First-principles data

Task: estimate the HSE result for Li2WO4 (space group R-3).
Answer: volume 14 Å³/atom
Experimentally, it has a volume of 13.61 Å³/atom (diffraction).

Task: estimate the r²SCAN result for chalcopyrite ZnGeP2 (space group I-42d) (remark: of the electrons alone, at long wavelengths).
Answer: refractive index 3.23 and birefringence 0.0452
In experiments on it, the refractive index is 3.09 (chalcopyrite) and the size of the birefringence is 0.0397 (long-wavelength infrared).

Task: estimate the vdW-DF3-opt2 result for CuBa₂TeO₆ (space group C2/m, No. 12).
Answer: calculated band gap 0.6 eV

Task: estimate the BEEF-vdW result for alpha-PtTi.
Answer: lattice constant a 4.647 Å, lattice constant b 2.787 Å and lattice constant c 4.888 Å
In the lab, it shows a = 4.59 Å (powder, X-ray diffraction, on the paper's own axes).

Q: What does GGA-PBEsol give for half-Heusler ZrNiSn (space group F-43m)?
A: The lattice constant a is 6.069 Å.
As measured, it has a = 6.113 Å (diffraction).

Q: What does RPBE give for CdI2-type ZrSe₂ (remark: it relaxed far from the starting structure; the highest polar mode's)?
A: The TO phonon at Γ is 239 cm⁻¹.

Task: estimate the LAK result for rock-salt TiN (space group Fm-3m).
Answer: elastic constant C33 602 GPa, elastic constant C44 173 GPa and elastic constant C66 173 GPa
Experiment gives it a C44 of 163 GPa (cubic).

Q: What does RPBE give for 1T-CrTe₂ (remark: in its own antiferromagnetic order)?
A: The net magnetic moment is 0.0 μB/atom.
Experimentally, it has a saturation moment per atom of 0.5667 μB.

Task: estimate the HSE06, corrected for spin-orbit coupling result for Bi2CdS4 (space group C2/m).
Answer: calculated band gap 1.7 eV

Task: estimate the GGA-PBEsol result for NiCeC₂ (space group Amm2, No. 38).
Answer: spin moment of Ce 0.00 μB
Experiment gives NiCeC2 (Amm2) an ordered moment of 0.25 μB (orthorhombic NiCeC2 type, for Ce, neutron diffraction).

Task: estimate the BEEF-vdW, with its ensemble's spread result for AlHfAu₂ (space group Fm3̄m, No. 225).
Answer: formation energy -0.4 eV/atom

Task: estimate the HSE result for cubic Laves phase Al₂Y.
Answer: elastic constant C33 187 GPa, elastic constant C44 61.3 GPa and elastic constant C66 61.3 GPa